Compound & Space group & Method & Compression modulus [GPa] & experimental value \\
\hline
cubic Ga1 Se4 Te4 V4 & F$\bar{4}$3m & r2SCAN meta-GGA & 52 & - \\
Mg4AgAu2 & R-3m & r2SCAN meta-GGA & 72 & - \\
orthorhombic Au3 Mg3 Pd2 & Pmmm & r2SCAN meta-GGA & 117 & - \\
orthorhombic Au1 Ba2 In4 Pt1 & Amm2 & r2SCAN meta-GGA & 47 & - \\
orthorhombic tin monotelluride & Cmcm & r²SCAN+rVV10 & 30 & SnTe (rock-salt, Fm-3m): bulk modulus = 42 GPa \\
Cu6InSn & P-6m2 & r2SCAN meta-GGA & 124 & - \\
tetragonal Ca1 Co1 N1 & P4$_2$/mmc & r2SCAN meta-GGA & 109 & - \\
tetragonal Ag6 As2 Sr1 & P4/mmm & r2SCAN meta-GGA & 73 & - \\
Y3Ag2In & P4/mmm & r2SCAN meta-GGA & 69 & - \\
tetragonal Bi1 In1 Sn2 Te4 & I$\bar{4}$m2 & r²SCAN+rVV10 & 46 & - \\
NiAs-type beryllium telluride & P6$_3$/mmc & r2SCAN meta-GGA & 69 & BeTe (zinc blende (B3), F-43m): bulk modulus = 66.8 GPa (powder, 300 K) \\
rhombohedral Al3 Mg1 Pd3 & R$\bar{3}$m & r2SCAN meta-GGA & 127 & - \\